DFT results

At the PBEsol level, the (010) surface of Ba2SiO2S2 in P21/m (9.1 Å film) shows a calculated lowest direct bandgap of 3.198 eV.
At the HISS level, a (010)-oriented monoclinic Ga2SeTe2 surface in #9 (10.5 Å film) shows a calculated lowest direct bandgap of 1.661 eV. In the lab, bulk Ga2SeTe2 (defect zincblende, vacancies without long-range order, F-43m) shows a band gap of 1.27 eV (optical transmission and reflectance).
According to r²SCAN+rVV10, a (11-20)-oriented hexagonal Y2CS surface in #194 (5.5 Å film) has a calculated lowest direct bandgap of 0.463 eV.
At the r²SCAN+rVV10 level, a (100)-oriented monoclinic ZnSr2PAs surface in #11 (21.1 Å film) shows a calculated lowest direct bandgap of 0.844 eV.
At the mBEEF level, a (11-20)-oriented trigonal InCaCsBr6 surface in #149 (14.4 Å film) shows a calculated lowest direct bandgap of 2.864 eV.
At the PBEsol level, a (010)-oriented monoclinic HgCdBeTe3 surface in #8 (6.5 Å film) shows a calculated lowest direct bandgap of 1.417 eV.
According to r2SCAN, a (110)-oriented orthorhombic SnZrS4 surface in #74 (7.7 Å film) has a calculated lowest direct bandgap of 1.189 eV.
At the HSE06 level, a (001)-oriented cubic TaTlF6 surface in #225 (9.4 Å film) shows a calculated lowest direct bandgap of 6.996 eV.
According to PBEsol+D3(BJ), a (100)-oriented orthorhombic K3H2F surface in #71 (9.7 Å film) has a calculated lowest direct bandgap of 2.948 eV.
At the PBEsol level, the (11-20) surface of MgHg3Te4 in R3m (9.2 Å film) shows a calculated lowest direct bandgap of 0.936 eV.
According to r²SCAN+D3(BJ), triclinic InLiI4O12 in #2 has a calculated lowest direct bandgap of 3.809 eV. In experiments on it, the band gap is 4.27 eV (optical diffuse reflectance).
At the HISS+SOC level, the (100) surface of zircon-type LuVO4 in I41/amd (10.5 Å film) shows a calculated lowest direct bandgap of 5.276 eV. In the lab, bulk LuVO4 (I41/amd) shows a band gap of 3.87 eV (luminescence excitation spectra).
At the HISS+SOC level, the (010) surface of K2PdS2 in Cmc21 (11.5 Å film) shows a calculated lowest direct bandgap of 2.166 eV.
According to HSE12s, a (100)-oriented tetragonal CaSrSb surface in #139 (9.7 Å film) has a calculated lowest direct bandgap of 0.308 eV.
According to PBEsol, the (110) surface of Ag2CdGeSe2Te2 in Fmm2 (9.2 Å film) has a calculated lowest direct bandgap of 0.957 eV.
According to HSE06, a (010)-oriented orthorhombic SnAg2SSe2 surface in #36 (10.9 Å film) has a calculated lowest direct bandgap of 1.483 eV.